Calculated properties

PBE predicts that BaSr2Ti2SnO9 in P3m1 has a modulus of rigidity (Hill average) of 96.38 GPa, a Hill Young's modulus E_H of 239.7 GPa, a highest Γ-point phonon frequency of the simulation cell of 759.5 cm⁻¹, a Hill-averaged Poisson ratio of 0.244, an aggregate compressional wave velocity V_P of 7.064 km/s and a transverse wave speed c_T in a polycrystalline solid of 4.112 km/s. PET-OMat-S (machine-learned potential) gives the iridium platinum silicide IrPtSi2 in P21/m a modulus of rigidity (Hill average) of 88.14 GPa, a Hill Young's modulus E_H of 230.1 GPa and a Hill-averaged Poisson ratio of 0.305. PBE gives the cesium potassium chloride CsK5Cl6 in C2/m a modulus of rigidity (Hill average) of 8.54 GPa, a Hill Young's modulus E_H of 21.71 GPa and a Hill-averaged Poisson ratio of 0.271. PET-MAD-S 1.6 (machine-learned potential) predicts that RbKCu6S4 in Cm has a modulus of rigidity (Hill average) of 21.83 GPa, a Hill Young's modulus E_H of 56.64 GPa, a highest Γ-point phonon frequency of the simulation cell of 319.7 cm⁻¹, an E_mix (ref. KCu3S2 and RbCu3S2, both C2/m) of 1.753 meV per atom, a Hill-averaged Poisson ratio of 0.297 and an aggregate compressional wave velocity V_P of 3.968 km/s. PET-MAD-S 1.6 (machine-learned potential) gives the Nb-W-Mo compound Nb2W2Mo in C2/m a modulus of rigidity (Hill average) of 73.64 GPa and a Hill Young's modulus E_H of 193.2 GPa. MACE-MPA-0 (machine-learned potential) predicts that the Fe-Pd compound FePd in R-3m has a modulus of rigidity (Hill average) of 64.11 GPa, a Hill Young's modulus E_H of 170.1 GPa, an elastic constant C11 of 271.0 GPa, an elastic constant C12 of 120.7 GPa, an elastic constant C13 of 91.56 GPa and an elastic constant C33 of 323.3 GPa. PET-OMAD-S+D3(BJ) (machine-learned potential) gives GaAl3B2N6 in Cm a modulus of rigidity (Hill average) of 141.0 GPa, a Hill Young's modulus E_H of 353.5 GPa, a Hill-averaged Poisson ratio of 0.253, a Vickers hardness (empirical model) of 21.30 GPa, an aggregate compressional wave velocity V_P of 10.30 km/s and a transverse wave speed c_T in a polycrystalline solid of 5.923 km/s. SevenNet-l3i5 (machine-learned potential) gives CdInAlO4 in R3m a modulus of rigidity (Hill average) of 39.40 GPa, a Hill Young's modulus E_H of 108.7 GPa, an elastic constant C11 of 202.6 GPa, an elastic constant C12 of 111.0 GPa, an elastic constant C13 of 117.1 GPa and an elastic constant C33 of 276.7 GPa. EAM (force field) gives CoCu in R-3m a modulus of rigidity (Hill average) of 61.04 GPa, a Hill Young's modulus E_H of 159.9 GPa, an elastic constant C11 of 253.1 GPa, an elastic constant C12 of 102.7 GPa, an elastic constant C13 of 74.06 GPa and an elastic constant C33 of 256.4 GPa. PET-MAD-S 1.6 (machine-learned potential) gives Si3GeSn2 in Imm2 a modulus of rigidity (Hill average) of 36.27 GPa, a Hill Young's modulus E_H of 91.58 GPa, a Hill-averaged Poisson ratio of 0.262, a Vickers hardness (empirical model) of 5.477 GPa, an aggregate compressional wave velocity V_P of 5.095 km/s and a transverse wave speed c_T in a polycrystalline solid of 2.892 km/s. r²SCAN predicts that Si3C5 in P-43m has a modulus of rigidity (Hill average) of 231.8 GPa, a Hill Young's modulus E_H of 531.9 GPa, a Hill-averaged Poisson ratio of 0.147, a Vickers hardness (empirical model) of 35.01 GPa, an aggregate compressional wave velocity V_P of 13.11 km/s and a transverse wave speed c_T in a polycrystalline solid of 8.434 km/s. PBEsol gives SnSi5C6 in P3m1 a modulus of rigidity (Hill average) of 156.5 GPa, a Hill Young's modulus E_H of 373.0 GPa, an elastic constant C11 of 430.2 GPa and an elastic constant C12 of 104.8 GPa. PET-OMAD-S (machine-learned potential) gives SrCa3Zn2W2O12 in P1 a modulus of rigidity (Hill average) of 59.47 GPa, a Hill Young's modulus E_H of 157.2 GPa, a highest Γ-point phonon frequency of the simulation cell of 807.0 cm⁻¹ and an E_mix (ref. Sr2ZnWO6 and Ca2ZnWO6, both P21/c) of 7.388 meV per atom. MACE-MPA-0 (machine-learned potential) predicts that HfZrSiGeO8 in I-4m2 has a modulus of rigidity (Hill average) of 86.21 GPa, a Hill Young's modulus E_H of 226.2 GPa, an elastic constant C11 of 348.4 GPa, an elastic constant C12 of 72.73 GPa, an elastic constant C13 of 140.8 GPa and an elastic constant C33 of 432.0 GPa. SevenNet-l3i5 (machine-learned potential) gives InVC2 in P3m1 a modulus of rigidity (Hill average) of 38.44 GPa, a Hill Young's modulus E_H of 103.4 GPa, an elastic constant C11 of 195.2 GPa, an elastic constant C12 of 124.9 GPa, an elastic constant C13 of 57.30 GPa and an elastic constant C33 of 158.6 GPa. PET-OMat-S (machine-learned potential) gives the Cu-Sn-Bi compound Cu2SnBi in P-6m2 a modulus of rigidity (Hill average) of 27.82 GPa, a Hill Young's modulus E_H of 74.06 GPa, an elastic constant C11 of 105.4 GPa, an elastic constant C12 of 62.73 GPa, an elastic constant C13 of 52.67 GPa and an elastic constant C33 of 110.5 GPa. PET-MAD-S 1.6 (machine-learned potential) gives the cadmium mercury zinc selenide Cd2Hg3ZnSe6 in Cm a modulus of rigidity (Hill average) of 15.19 GPa, a Hill Young's modulus E_H of 41.28 GPa and a Hill-averaged Poisson ratio of 0.359. Stillinger-Weber (force field) gives Cd2Zn6S6TeSe in Pm a modulus of rigidity (Hill average) of 37.07 GPa, a Hill Young's modulus E_H of 96.83 GPa, a highest Γ-point phonon frequency of the simulation cell of 447.3 cm⁻¹, an E_mix (ref. CdZn3S3Se and CdZn3S3Te, both R3m) of 1.527 meV per atom, a Hill-averaged Poisson ratio of 0.306 and an aggregate compressional wave velocity V_P of 5.322 km/s. SevenNet-0 (machine-learned potential) predicts that FeNiGeSi in P21 has a modulus of rigidity (Hill average) of 41.36 GPa, a Hill Young's modulus E_H of 113.6 GPa, a Hill-averaged Poisson ratio of 0.373, an aggregate compressional wave velocity V_P of 5.229 km/s, a transverse wave speed c_T in a polycrystalline solid of 2.350 km/s and an elastic Debye temperature θ_D of 345.3 K. MACE-MPA-0 (machine-learned potential) gives cubic antiperovskite Ca3GeO in Pm-3m a modulus of rigidity (Hill average) of 46.26 GPa, a Hill Young's modulus E_H of 110.8 GPa, an elastic constant C11 of 114.8 GPa, an elastic constant C12 of 34.36 GPa, an elastic constant C44 of 50.79 GPa and a Hill-averaged Poisson ratio of 0.198. EAM (force field) gives the Co-Ti compound CoTi in Pm-3m a modulus of rigidity (Hill average) of 29.99 GPa, a Hill Young's modulus E_H of 83.49 GPa, an elastic constant C11 of 132.6 GPa, an elastic constant C12 of 127.3 GPa, an elastic constant C44 of 87.65 GPa and a Hill-averaged Poisson ratio of 0.392. In the lab, it shows a shear modulus of 54 GPa, a Young's modulus of 143 GPa, a C11 of 203 GPa (rectangular parallelepiped resonance), a C12 of 129 GPa (rectangular parallelepiped resonance) and a C44 of 68 GPa (rectangular parallelepiped resonance). rigid-ion Morse (force field) gives GeSnO4 in P21/c a modulus of rigidity (Hill average) of 137.1 GPa and a Hill Young's modulus E_H of 346.4 GPa. MEAM (force field) gives PdNi5 in C2/m a modulus of rigidity (Hill average) of 79.85 GPa, a Hill Young's modulus E_H of 209.8 GPa, a Hill-averaged Poisson ratio of 0.314, an aggregate compressional wave velocity V_P of 5.573 km/s, a transverse wave speed c_T in a polycrystalline solid of 2.905 km/s and an elastic Debye temperature θ_D of 426.3 K. LDA predicts that Sn2Ge3Si3 in Cm has a modulus of rigidity (Hill average) of 41.66 GPa, a Hill Young's modulus E_H of 103.8 GPa, a Hill-averaged Poisson ratio of 0.246 and a Vickers hardness (empirical model) of 6.290 GPa.